Calculated properties

compound & symmetry & system & theory & result & expt. \\
\hline
orthorhombic Ru$_{4}$Al$_{2}$Si & Pnma, #62 & - & r²SCAN & mean energy for a set of vacant lattice sites 1.48 eV & - \\
orthorhombic BaSc$_{4}$Ru$_{2}$Pb & Cmcm, #63 & - & r2SCAN+rVV10 & γ (most stable face and termination) 0.32 J/m^2; WF of the most easily formed facet in its most stable termination 2.13 eV & - \\
Ni8Ag5ZnIn16 & P3m1 & - & r²SCAN & net spin moment 0.00 μ_B/atom & - \\
monoclinic CaNiSi$_{2}$O$_{6}$ & C2/c, #15 & - & r²SCAN & compression modulus 126 GPa & bulk modulus 124 GPa (single crystal, single-crystal X-ray P-V data to 7.76 GPa) \\
monoclinic Y$_{3}$NiPd & C2/m, #12 & - & r²SCAN & net spin moment 0.09 μ_B/atom & - \\
Hf2SiAs3 & P-4m2 & (001) surface, slab: large & BEEF-vdW, on RPBE's structures & H adsorption energy (BEEF-vdW) -0.30 eV & - \\
Mo3Sb2O14 & P-1 & - & r²SCAN & formation energy per atom -1.79 eV/atom & - \\
cubic MgTi$_{3}$CN$_{3}$ & Pm$\bar{3}$m, #221 & - & r²SCAN & crystal density 4.78 g cm⁻³; E$_{hull}$ (compound itself excluded from the hull) -9 meV atom⁻¹; E$_{coh}$ 6.26 eV/atom; DOS at the Fermi level 0.15 per eV per atom & - \\
orthorhombic Ti$_{5}$Nb$_{3}$N$_{10}$ & Amm2, #38 & - & r²SCAN & compression modulus 266 GPa & - \\
tetragonal Mn$_{2}$FeRh$_{3}$Sb$_{2}$ (1 1 2) surface & P$\bar{4}$m2, #115 & - & RPBE & E$_{ad}$ of O using RPBE -0.15 eV & - \\
HgSc2Se4 & #227 & - & r²SCAN & crystal density 5.58 g cm⁻³; E$_{hull}$ (compound itself excluded from the hull) 5 meV atom⁻¹; E$_{coh}$ 4.14 eV/atom & - \\
Sr2ZrMoO6 & P21/c & - & r²SCAN & formation energy per atom -3.09 eV/atom & - \\